crystal; space group; experiment; functional; remark; result
CdBaH₂O₂F₂; Pm; -; mTASK; -; hole mass (harmonic mean over directions) 2.552 m_e
lutetium aluminum oxide (LuAl₃O₆); R3; -; WC; doubtful; hole mass (harmonic mean over directions) 2.368 m_e
CaAsPN₄; Cc; -; r2SCAN+D4; -; hole mass (harmonic mean over directions) 1.657 m_e
RbK2TlI4; P2/m; -; HSE06 hybrid DFT; doubtful; hole mass (harmonic mean over directions) 2.029 m_e
AgRhS2; R-3m; -; WC; -; hole mass (harmonic mean over directions) 0.902 m_e
La₂TeH₄; R3̄m; -; mBEEF; -; hole mass (harmonic mean over directions) 0.810 m_e
mercury magnesium sulfide (HgMg₄S₅); I4̄m2; -; SCAN+rVV10; -; hole mass (harmonic mean over directions) 0.845 m_e
scandium indium oxide (Sc₃InO₆); P3̄m1; -; r2SCAN meta-GGA; -; hole mass (harmonic mean over directions) 0.882 m_e
Ga₆NP₄As; R3; -; GAM; -; hole mass (harmonic mean over directions) 0.219 m_e
In₄Na₂ICl₅; C2/m; -; DFT (PBEsol); doubtful; hole mass (harmonic mean over directions) 0.739 m_e
magnesium zinc selenide (MgZnSe₂); Pmc2₁; -; MS0; -; hole mass (harmonic mean over directions) 0.464 m_e
BeNa2SiSe4; I-4; -; DFT (PBEsol); -; "hole mass (harmonic mean over directions) 0.484 m_e; elastic constant C11 75.32 GPa; elastic constant C12 25.80 GPa; elastic constant C13 28.56 GPa; elastic constant C33 30.76 GPa; elastic constant C44 21.02 GPa"
sodium beryllium arsenide (NaBeAs); P6̄m2; -; PBEsol+D3(BJ); -; hole mass (harmonic mean over directions) 0.489 m_e
Cs₂SF₄Cl₂; I4/m; -; SG4; doubtful; hole mass (harmonic mean over directions) 3.898 m_e
mercury hafnium fluoride (HgHfF₆); R3̄; -; r2SCAN meta-GGA; doubtful: it relaxed to a cell whose proportions differ from the given one's by over 8%; "hole mass (harmonic mean over directions) 1.647 m_e; shear modulus (Hill average) 9.48 GPa; Young's modulus (Hill average) 22.08 GPa; elastic constant C11 19.57 GPa; elastic constant C12 -1.67 GPa"
CsRbLi2I4; Imm2; -; AK13; doubtful; hole mass (harmonic mean over directions) 1.411 m_e
PbK₂SeSO₈; R3m; -; DFT-LDA; -; "hole mass (harmonic mean over directions) 2.614 m_e; highest zone-centre vibration of the computed cell 1113 cm⁻¹"
magnesium mercury telluride (MgHg₂Te₃); Cmc2₁; -; r2SCAN meta-GGA; -; hole mass (harmonic mean over directions) 0.195 m_e
ZnAsSe₂S; P1̄; -; r2SCAN+D3(BJ); doubtful; hole mass (harmonic mean over directions) 0.839 m_e
francium bismuth fluoride (FrBiF₆); R3̄; -; r2SCAN+SOC; doubtful; hole mass (harmonic mean over directions) 3.175 m_e
Mg2Hg2ZnS5; Cm; -; BLYP+D3(BJ); doubtful; hole mass (harmonic mean over directions) 0.447 m_e
GaAl₃GeO₈; Cm; -; DFT (PBEsol); doubtful; hole mass (harmonic mean over directions) 4.070 m_e
MoAl₂Sr₂BaO₉; P3̄m1; -; DFT (PBEsol); doubtful; hole mass (harmonic mean over directions) 1.196 m_e
scandium copper tin sulfide (ScCuSnS₃); Cmc2₁; -; r2SCAN meta-GGA; -; hole mass (harmonic mean over directions) 1.230 m_e
WMoAgCs₃O₈; P3m1; -; DFT (PBEsol); doubtful; hole mass (harmonic mean over directions) 5.319 m_e
PbSbNO2; Ima2; -; r2SCAN meta-GGA; -; hole mass (harmonic mean over directions) 0.677 m_e
BiSb₃Te₆; Pm; "BiSb3Te6 (alloy, R-3m): shear modulus = 20 GPa (ultrasonic pulse-echo); Bi0.5Sb1.5Te3 (alloy, R-3m): Young's modulus = 42 GPa (polycrystal, hot pressed, PEM), Poisson's ratio = 0.24 (polycrystal, zone melted, parallel to growth direction)"; r2SCAN+D3(BJ); -; "hole mass (harmonic mean over directions) 0.108 m_e; shear modulus (Hill average) 19.30 GPa; Young's modulus (Hill average) 47.53 GPa; Poisson's ratio (Hill average) 0.231"
Sb₄SSe₃Te₂; R3m; -; EV93; -; hole mass (harmonic mean over directions) 0.537 m_e
magnesium cadmium zinc oxide (MgCdZn₂O₄); I4̄m2; -; DFT (PBEsol); doubtful: the gap is so narrow that the bands may be inverted; hole mass (harmonic mean over directions) 0.651 m_e
Ra2LaAsO6; Fm-3m; -; DFT (PBEsol); doubtful; hole mass (harmonic mean over directions) 1.880 m_e
beryllium zinc telluride (BeZnTe₂); I4̄2d; -; PBEsol+D3; -; hole mass (harmonic mean over directions) 0.250 m_e
Cu₂SiTe₃; Cmc2₁; -; TASK; -; hole mass (harmonic mean over directions) 0.273 m_e